Calculated properties

| crystal | space group | theory | remark | result | expt. |
|---|---|---|---|---|---|
| Cu4O5 | No. 15 | r²SCAN | - | computed smallest valence-to-conduction band separation at the same k-point 0.22 eV | - |
| Ti7Fe9Al2 | No. 166 | r²SCAN | - | V/N 13.7 Å³/atom | - |
| KSn2Cl5 | P21/c | HSEsol | - | V/N 27.8 Å³/atom | - |
| NaTcAs | No. 129 | r²SCAN | the magnetic order is undecided | magnetic moment 0.00 μB per atom | - |
| Cs3MnAs2 | No. 72 | the learned potential PET-OMATPES, at its own relaxed structure and not DFT's | - | MLIP-relaxed volume 39.12 Å³/atom; E_f (MLIP energies, MLIP-relaxed geometries) -0.520 eV/atom; formation energy with respect to competing phases, with relaxations and energies from the same ML interatomic potential 24 meV/atom | - |
| CsNaI2 | P4/nmm | HSE | - | magnetic moment 0.00 μB per atom | - |
| Cs3LaF6 | No. 148 | r²SCAN | - | crystal density 4.18 g/cm^3; energy relative to competing phases 26 meV/atom; atomisation energy per atom 4.63 eV/atom | - |
| BeSiP2 | Pna21 | r²SCAN | - | ΔH_f -0.44 eV/atom | - |
| MgMn2Ti3O8 | No. 166 | r²SCAN | - | crystal density 4.35 g/cm^3; energy relative to competing phases 24 meV/atom; atomisation energy per atom 6.07 eV/atom | - |
| KBPO4F | No. 9 | r²SCAN | - | V/N 12.9 Å³/atom | - |
| Ni7In2Si8O26 | No. 1 | r2SCAN+U | - | energy relative to competing phases 51 meV/atom | - |
| MgCu4In | No. 216 | r²SCAN | - | magnetic moment 0.00 μB per atom | - |
| V4GeBC2 | No. 187 | r²SCAN | - | bulk modulus 236 GPa | - |
| Ge2AsTe | No. 166 | r2SCAN+rVV10 | - | V/N 25.4 Å³/atom | - |
| double perovskite barium zinc tungstate | - | r²SCAN | - | shear modulus 62 GPa; Young's modulus 162 GPa | - |
| SrCu2As2 | No. 139 | GGA-PBE | - | ΔH_f -0.51 eV/atom | - |
| MgAgAs-type LuPtSb | - | r²SCAN | - | computed smallest valence-to-conduction band separation at the same k-point 0.13 eV | - |
| LaPtAu | C2/m | r2SCAN+rVV10 | - | bulk modulus 109 GPa | - |
| La2TiO2N2 | No. 139 | r2SCANh | - | computed smallest valence-to-conduction band separation at the same k-point 1.34 eV; crystal density 6.54 g/cm^3; energy relative to competing phases 15 meV/atom | - |
| Gd2MoO6 | No. 2 | GGA-PBE | - | V/N 13.3 Å³/atom | - |
| MnCuSb2 | No. 164 | r²SCAN | - | site magnetic moment (max.) 3.67 μB; saturation magnetization 0.00 T; magnitude of the spin polarization at the Fermi level 0.0 %; energy of the lowest non-ferromagnetic order relative to the ferromagnetic state -48 meV per magnetic atom | - |
| LiCoPO4 | Pc | r2SCAN+U | - | V/N 12.0 Å³/atom | LiCoPO4 (Pnma): volume 10.09 Å³/atom (298 K, diffraction) |
| Cs3P7 | No. 155 | HSE | - | computed bandgap 2.32 eV | - |
| GdPt7 | No. 225 | GGA-PBE | - | magnetic moment 0.87 μB per atom | - |